First-principles data

## Zr3NbAl2C2 (zirconium niobium aluminum carbide) (No. 164), ordered, space group P-3m1, 17% unlike pairs
DFT (r2SCAN) results
mean atomic volume: 17 Å^3/atom

## intermetallic Ni5Co2Sn (No. 139)
hybrid DFT (HSE06) results
mean atomic volume: 12 Å^3/atom

## Ta2PdS6 (tantalum palladium sulfide) (No. 12), under biaxial strain of +2% in the (100) plane
r2SCAN+D3(BJ) results
mean atomic volume: 20 Å^3/atom
lab value: unstrained Ta2PdS6 (C2/m): volume 19.25 Å³/atom (diffraction)

## K2O (dipotassium monoxide) (No. 166)
DFT (LDA) results
remark: doubtful: it relaxed to a cell whose proportions differ from the given one's by over 8%
mean atomic volume: 22 Å^3/atom
lab value: K2O (Fm-3m): volume 22.22 Å³/atom (diffraction)